First-principles data

Q: What does GGA-PBEsol give for CdZnPt2Hf2 (P-1)?
A: The average volume per atom is 17 Å³ per atom.

Task: estimate the HSE result for Li2CuPS4 (Aem2).
Answer: average volume per atom 19 Å³ per atom

Q: What does r²SCAN give for NbAl2 (P2/m)?
A: The average volume per atom is 16 Å³ per atom.

Q: What does PET-OMat-S (machine-learned potential) give for FePt4Pd4 (I4/mmm)?
A: The average volume per atom is 15 Å³ per atom.

Task: estimate the GGA-PBEsol result for TiCoSi4 (R-3m).
Answer: average volume per atom 14 Å³ per atom

Q: What does GGA-PBEsol give for Zr3HfBe8 (Fmmm)?
A: The average volume per atom is 13 Å³ per atom.

Q: What does PET-OMat-S (machine-learned potential) give for GaNiSc2 (P4/mmm)?
A: The average volume per atom is 17 Å³ per atom.

Q: What does SevenNet-0 (machine-learned potential) give for Cu2SnP2 (P-3m1)?
A: The average volume per atom is 17 Å³ per atom.

Task: estimate the r²SCAN+SOC result for Ru3Ti2Sc (P4/mmm).
Answer: average volume per atom 15 Å³ per atom

Task: estimate the MACE-MPA-0 (machine-learned potential) result for Ir5Co3Ru4 (C2).
Answer: average volume per atom 14 Å³ per atom

Task: estimate the DFT-LDA result for Li2TlAsSe4 (I-42m).
Answer: average volume per atom 23 Å³ per atom

Task: estimate the PET-MAD-S 1.6+D3(BJ) (machine-learned potential) result for Al2Sc2YN5 (C2/m).
Answer: average volume per atom 11 Å³ per atom

Task: estimate the GGA-PBEsol result for Y2GeSb (Cmcm).
Answer: average volume per atom 25 Å³ per atom

Task: estimate the GGA-PBEsol result for CoFeMnTi (F-43m).
Answer: average volume per atom 12 Å³ per atom

Task: estimate the GGA-PBEsol result for A15 PtV3.
Answer: average volume per atom 14 Å³ per atom
Experiment gives it a volume of 13.89 Å³/atom (diffraction).

Task: estimate the GGA-PBEsol result for Ti3ZrN2 (Amm2).
Answer: average volume per atom 13 Å³ per atom